First-principles data

| compound | symmetry | system | functional | remark | result | experimental value |
|---|---|---|---|---|---|---|
| CrCo3S4 | P-43m | - | BLYP | - | theoretical band gap 0.00 eV | - |
| RhPdO2 delafossite | - | ε_[0001] = -2.4%, uniaxial | r2SCAN meta-GGA | - | mean transverse strain 1.091 % | - |
| NbTe4 | P4/mcc | (100)-plane biaxial strain: -1.5% | DFT (PBEsol) | - | energy relative to the unstrained cell 3.245 meV/atom; mean in-plane stress, positive in tension -1.365 GPa | - |
| SnCdSSe | P2/m | -1.6% biaxial strain in the (001) plane | r2SCAN meta-GGA | - | lattice constant a 6.894 Å; lattice constant b 4.028 Å; lattice constant c 7.175 Å; density 6.037 g/cm³; mean distance to the nearest neighbour 2.823 Å; shortest distance from Cd to its first shell of neighbours 2.782 Å | - |
| RbReO4 | I41/a | +3% biaxial strain in the (100) plane | DFT (PBEsol) | - | theoretical band gap 4.31 eV | - |
| NbFeGa5 | P4/mmm | - | PET-OMat-S (machine-learned potential) | - | elastic constant C44 63.62 GPa; Poisson's ratio (Hill average) 0.287; longitudinal speed of sound in a polycrystal 4.979 km/s; transverse speed of sound in a polycrystal 2.721 km/s; elastic Debye temperature 360.0 K | - |
| ordered Ti0.8Zr0.2Fe | P4/mmm | - | HSE06 hybrid DFT | - | theoretical band gap 0.00 eV | - |
| AgGaTe2 | I-42d | +0.5% biaxial strain in the (001) plane | HSE06 hybrid DFT | - | volume 31.0 Å³/atom | unstrained AgGaTe2 (I-42d): volume = 29.51 Å³/atom (diffraction) |
| BaLiBi | P63/mmc | - | WC | - | formation energy -0.95 eV/atom | - |
| ZrMn2 | Fd-3m | - | HSE06 hybrid DFT | doubtful: it includes the strain energy of another functional's geometry | formation energy 0.32 eV/atom | ZrMn2 (P63/mmc): formation enthalpy = -74.1 kJ/mol (powder, high-temperature direct synthesis calorimetry) |
| Cu7Sn3 | C2/m | - | r2SCAN meta-GGA | - | volume 14.9 Å³/atom | - |
| Sc2AuGa3 | P3m1 | - | DFT (PBEsol) | - | formation energy -0.72 eV/atom | - |